HISS run on Ti2CSi MAX phase, under biaxial strain of +1.5% in the (0001) plane finished: theoretical band-gap energy = 0.0 eV
r²SCAN+D3(BJ) run on InGa2Te2Se (Cm, No. 8), under biaxial strain of +3% in the (001) plane, other dimensions fixed finished: theoretical band-gap energy = 1.2 eV
mTASK run on TaZr2TiN4 (Cmmm) finished: theoretical band-gap energy = 0.0 eV
MS2 run on ruthenium silicide RuSi (P4/nmm, No. 129) finished: theoretical band-gap energy = 0.0 eV [measured: RuSi (P213): band gap 0.31 eV (activated resistivity)]
HSE run on barium lanthanum hafnium oxide BaLa2HfO6 (R3, No. 146) finished: theoretical band-gap energy = 5.3 eV
HSE run on potassium magnesium arsenide KMg4As3 (P4/mmm, No. 123) finished: theoretical band-gap energy = 1.6 eV
GGA-PBEsol run on cesium rubidium indium oxide CsRbIn2O2 (Cm, No. 8) finished: theoretical band-gap energy = 0.7 eV
HSE run on cesium palladium selenide Cs2Pd3Se4 (Fmmm, No. 69) finished: theoretical band-gap energy = 1.8 eV
optB88-vdW run on Al2BP3 (Imm2, No. 44) finished: theoretical band-gap energy = 1.0 eV
TPSS run on ZrNbGeS6 (P3m1, No. 156) finished: theoretical band-gap energy = 0.0 eV
GW (G0W0@PBEsol) run on bismuth lead tin oxide Bi2PbSnO6 (R-3, No. 148) finished: theoretical band-gap energy = 2.5 eV
HSE run on barium gallium oxide BaGa2O4 (P6322, No. 182), in the BaAl2O4 lattice finished: theoretical band-gap energy = 4.9 eV
HSE run on lanthanum zinc germanide LaZn2Ge2 (P-3m1, No. 164) finished: theoretical band-gap energy = 0.0 eV
revM11 run on Cd2SiTe4 (I-42m, No. 121), in the Mg2SiTe4 lattice finished: theoretical band-gap energy = 6.4 eV
HSE run on zircon-type LuVO4 (I41/amd, No. 141) finished: theoretical band-gap energy = 4.6 eV [measured: band gap 3.79 eV (normal-incidence reflectance maximum)]
AM05 run on Mg-Sc-In compound MgSc2In (C2/m, No. 12) finished: theoretical band-gap energy = 0.0 eV
r²SCAN+rVV10 run on ZrSiTe (P4/nmm) finished: theoretical band-gap energy = 0.0 eV
evGW@r²SCAN run on delafossite YCuO2 (R-3m) finished: theoretical band-gap energy = 4.7 eV [measured: YCuO2 (phase not stated): optical gap 3.5 eV]
GGA-PBEsol run on Cu2In2STe2Se (P1, No. 1) (remark: doubtful: the gap is so narrow that the bands may be crossed or inverted) finished: theoretical band-gap energy = 0.1 eV
HSE run on yttrium scandium gallium nitride YSc2GaN4 (Cmmm, No. 65) finished: theoretical band-gap energy = 1.6 eV
GGA-PBEsol run on NbMo4Pt2Rh (P-4m2) finished: theoretical band-gap energy = 0.0 eV
LAK run on Y5Te (P4/mmm) finished: theoretical band-gap energy = 0.0 eV
GGA-PBEsol run on potassium chromium hydride K2CrH5 (P4/mmm, No. 123) finished: theoretical band-gap energy = 1.8 eV
HSE run on Tl3InP2Sb2 (C2, No. 5) finished: theoretical band-gap energy = 0.0 eV
r²SCAN run on LuY2Cu (P4/mmm), on the lattice of LaY2Cu finished: theoretical band-gap energy = 0.0 eV
HSE run on calcium thallium iodide CaTl2I4 (C2/m, No. 12), under uniaxial strain of -2.4% in the [010] direction finished: theoretical band-gap energy = 3.1 eV
N12 run on Al4AsSbBi2 (P2/m, No. 10), at 1.5 gigapascals finished: theoretical band-gap energy = 0.0 eV
HSE run on ZrRh2Au (P4/mmm), on the lattice of ZrRh2Cu finished: theoretical band-gap energy = 0.0 eV
HSE run on calcium rhodium silver nitride Ca2RhAgN (P4/mmm, No. 123) finished: theoretical band-gap energy = 0.0 eV
HSE run on LuInOSe2 (P4/nmm, No. 129) finished: theoretical band-gap energy = 1.4 eV
GW (G0W0@HSE06) run on Cd2Br5Cl (C2) finished: theoretical band-gap energy = 5.2 eV
GGA-PBEsol run on indium gold antimonide InAuSb2 (P3m1, No. 156), in the InGaSb2 lattice finished: theoretical band-gap energy = 0.0 eV